DFT results

| Formula | Space group | System | Method | Result | measured |
|---|---|---|---|---|---|
| AlGeP | P3m1 | - | DFT (LDA) | calculated minimum direct band gap 1.039 eV | - |
| Na2HgO2 | I4/mmm | - | PET-OMAD-S+D3(BJ) (machine-learned potential) | mean atomic volume 14.6 Å³ per atom | volume 15.58 Å³/atom (diffraction) |
| TaFe2Ni | P4/mmm | at 2.5 GPa | mBEEF | calculated band gap 0.00 eV | - |
| Rh3Si | I4/mcm | - | MS-PBEl | DOS within ~0.2 eV of EF 0.756 states/eV per atom | - |
| CsKS | P42/mmc | - | DFT (PBEsol) | elastic stiffness constant C13 10.64 GPa; elastic stiffness constant C33 31.25 GPa; elastic stiffness constant C44 3.09 GPa; Poisson's ratio νH in the Hill approximation 0.355; vL (polycrystal) 2.911 km s⁻¹; polycrystalline shear wave velocity 1.380 km s⁻¹ | - |
| In3PAsSb | C2221 | - | PBE0+SOC | calculated minimum direct band gap 0.973 eV | - |
| TiNbSi | P4/nmm | - | DFT (r2SCAN) | DOS within ~0.2 eV of EF 0.522 states/eV per atom | - |
| SiGe | P4322 | +1.2% uniaxial strain along [001] | DFT (PBEsol) | mean atomic volume 21.4 Å³ per atom | - |
| Sc2ZrPd2Pt | Immm | - | DFT (PBEsol) | mean atomic volume 18.3 Å³ per atom | - |
| KHg2InSe4 | I222 | - | DFT (PBEsol) | static k value 11.0 | - |
| Mg3Pd6Ag2Au | C2/m | - | SG4 | E_f -0.45 eV per atom | - |
| Sr2CaIn3Bi6 | C2/m | - | hybrid DFT (HSE06) | calculated band gap 0.00 eV | - |